First-principles data

With PET-OMAD-S (machine-learned potential), we obtain for LiVPd2 [P4/mmm] (remark: without LO-TO splitting) a top zone-centre optical mode of 417 1/cm.
With optB88-vdW, we obtain for Sr2CN2ClBr [Cm] (remark: without LO-TO splitting) a top zone-centre optical mode of 1952 1/cm.
Calculations on TiRuAl2 [P-6m2] with LDA (remark: without LO-TO splitting) yield a top zone-centre optical mode of 366 1/cm.
With rVV10, we obtain for ZrAuCl6 [P-1] (-3% biaxial strain parallel to (010), zero out-of-plane strain) (remark: without LO-TO splitting) a top zone-centre optical mode of 338 1/cm.
Calculations on GaBP2 [P3m1] (under biaxial strain of -1.5% in the (0001) plane) with GGA-PBEsol (remark: without LO-TO splitting) yield a top zone-centre optical mode of 729 1/cm.
Calculations on TlGaSSe [C2/m] (uniaxial strain ∥ [100]: +3%) with r2SCAN+rVV10 (remark: without LO-TO splitting) yield a top zone-centre optical mode of 298 1/cm.
Calculations on Cu2Ag3 [Immm] with GGA-PBEsol (remark: without LO-TO splitting) yield a top zone-centre optical mode of 199 1/cm.
With PET-OMat-S (machine-learned potential), we obtain for V2Fe [Fmmm] (remark: without LO-TO splitting) a top zone-centre optical mode of 261 1/cm.
Calculations on MgSnS3 [Pnma] with GGA-PBEsol (remark: without LO-TO splitting) yield a top zone-centre optical mode of 359 1/cm.
Calculations on Ni7Ge [Fm-3m] with GGA-PBEsol (remark: without LO-TO splitting) yield a top zone-centre optical mode of 316 1/cm.
With PET-OMat-S (machine-learned potential), we obtain for La2Ni2Sn [Immm] (remark: without LO-TO splitting) a top zone-centre optical mode of 164 1/cm.
Calculations on BaGa2 [I41/amd] with GGA-PBEsol (remark: without LO-TO splitting) yield a top zone-centre optical mode of 176 1/cm.
With r2SCAN+D3(BJ), we obtain for Bi4As2Se3 [P-3m1] (ε = -3% along [1-100], all other strain components zero) (remark: without LO-TO splitting) a top zone-centre optical mode of 187 1/cm.
Calculations on In2IClBr4 [P1] with HSE06+D3(BJ) (remark: without LO-TO splitting) yield a top zone-centre optical mode of 248 1/cm.
With HSEsol, we obtain for MgYZn2Ga [I-4m2] (remark: without LO-TO splitting) a top zone-centre optical mode of 278 1/cm.
With r²SCAN, we obtain for SnO2 [C2/m] (remark: without LO-TO splitting) a top zone-centre optical mode of 893 1/cm. As measured, SnO2 (rutile, P42/mnm) has a highest zone-centre phonon of 776 cm⁻¹ (single crystal, B2g, Raman).
With r²SCAN, we obtain for Cu2HgSiS4 [Pc] (shear strain of +4.5% between the [001] and [010] directions) (remark: without LO-TO splitting) a top zone-centre optical mode of 511 1/cm.
Calculations on Mg4ZnO5 [Immm] with GGA-PBEsol (remark: without LO-TO splitting) yield a top zone-centre optical mode of 609 1/cm.
Calculations on In5As4Sb [R3m] with GAM (remark: without LO-TO splitting) yield a top zone-centre optical mode of 196 1/cm.
With GGA-PBEsol, we obtain for wurtzite ZnO (uniaxial strain ∥ [1-100]: +1%) (remark: without LO-TO splitting) a top zone-centre optical mode of 527 1/cm. In experiments on unstrained ZnO (P63mc), the highest zone-centre phonon is 551.7 cm⁻¹ (single crystal, 10 K, inelastic neutron scattering).
With SevenNet-l3i5 (machine-learned potential), we obtain for zinc-blende CdSe (uniaxial strain ∥ [110]: +3%) (remark: without LO-TO splitting) a top zone-centre optical mode of 161 1/cm. When unstrained CdSe (zincblende, F-43m) is measured, the zone-centre TO phonon is 169 cm⁻¹ (300 K).
Calculations on WP2 [C2/m] (+3% uniaxial strain along [100]) with GGA-PBEsol (remark: without LO-TO splitting) yield a top zone-centre optical mode of 452 1/cm. Experiment gives unstrained WP2 (C2/m) a highest zone-centre phonon of 508 cm⁻¹ (single crystal, Raman scattering).
With MACE-MPA-0 (machine-learned potential), we obtain for Ni4AgSb [C2/m] (remark: without LO-TO splitting) a top zone-centre optical mode of 222 1/cm.
With Stillinger-Weber (force field), we obtain for Cd2Hg2ZnSe5 [Cm] (+1.5% biaxial strain parallel to (001), zero out-of-plane strain) (remark: without LO-TO splitting) a top zone-centre optical mode of 294 1/cm.